First-principles data

1. Sr2CoSbO6 (I4/m): DFT-HSE06 (remark: not the ground state; doubtful: the run may have ended in a false, metastable or unconverged electronic or spin state) net magnetic moment μ 0.00 μ_B/atom
2. LuFe2 (Fd-3m): r2SCAN+rVV10 net magnetic moment μ 1.18 μ_B/atom [expt.: saturation moment per atom 0.99 μB (4.2 K, saturation magnetization)]
3. TaPt4Ni4 (I4/mmm): DFT-PBEsol net magnetic moment μ 0.12 μ_B/atom
4. FeCo6Ga3 (P21/m), -1.5% uniaxial strain along [100]: DFT-HSE06 net magnetic moment μ 1.19 μ_B/atom
5. Ni2In-type Mn2Sn (P63/mmc), spins ferromagnetic: DFT-PBEsol net magnetic moment μ 1.95 μ_B/atom [expt.: Mn2Sn (P63/mmc): saturation moment per atom 0.9 μB]
6. BaMnOsO6 (P312): DFT-PBEsol net magnetic moment μ 0.33 μ_B/atom
7. Co3CuIn4 (P3m1): optB86b-vdW net magnetic moment μ 0.58 μ_B/atom
8. In2PbFeCl6 (R-3), uniaxially strained by -0.8% along [11-20]: DFT-HSE06 net magnetic moment μ 0.40 μ_B/atom
9. ordered MgMnS1.5Se0.5 (C2/m): DFT-r2SCAN net magnetic moment μ 0.00 μ_B/atom
10. ZrV3S5Te3 (P3m1): rev-vdW-DF2 (remark: doubtful) net magnetic moment μ 0.03 μ_B/atom
11. L12 Ni3Fe (Pm-3m): MS2 net magnetic moment μ 1.32 μ_B/atom [expt.: saturation moment per atom 1.2 μB (Cu3Au type, ordered, approximate)]
12. Co2FePd (P4/nmm): DFT-HSE06 net magnetic moment μ 1.80 μ_B/atom
13. CuGeF4 (C2/c), at 3 GPa: r2SCAN0 net magnetic moment μ 0.17 μ_B/atom
14. Cu2MnHfS4 (I-42m): r2SCAN+rVV10 net magnetic moment μ 0.00 μ_B/atom
15. Ti2Mn2Rh2AlGe (P-4m2): DFT-PBEsol net magnetic moment μ 0.10 μ_B/atom
16. CaCrF5 (Immm): DFT-r2SCAN net magnetic moment μ 0.00 μ_B/atom
17. GdAu2Mg (Fm-3m), lattice fixed to that of GdAu2Li: DFT-PBEsol net magnetic moment μ 1.79 μ_B/atom
18. Ce2FeRuSi2 (P-4m2): mBEEF (remark: doubtful) net magnetic moment μ 0.25 μ_B/atom
19. chromium(III) oxychloride (CrOCl), isolated sheet, uniaxial strain εyy = +0.5%, y in-plane and ⊥ shortest lattice vector: DFT-r2SCAN net magnetic moment μ 1.00 μ_B/atom
20. BaAg2CuF8 (I-4), at 15 GPa: MS-PBEl net magnetic moment μ 0.08 μ_B/atom
21. MnPb2 (I4/mcm), lattice fixed to that of MnSn2: DFT-HSE06 net magnetic moment μ 1.10 μ_B/atom
22. MoSbF6 (R-3): DFT-r2SCAN net magnetic moment μ 0.38 μ_B/atom
23. Co3Zn (R-3m): DFT (LDA) net magnetic moment μ 1.05 μ_B/atom
24. spinel cobalt ferrite, at 1.5 GPa: DFT-r2SCAN (remark: doubtful: two programs disagree under PBEsol) net magnetic moment μ 1.86 μ_B/atom [expt.: CoFe2O4 (spinel, Fd-3m) at ambient pressure: saturation moment per atom 0.529 μB]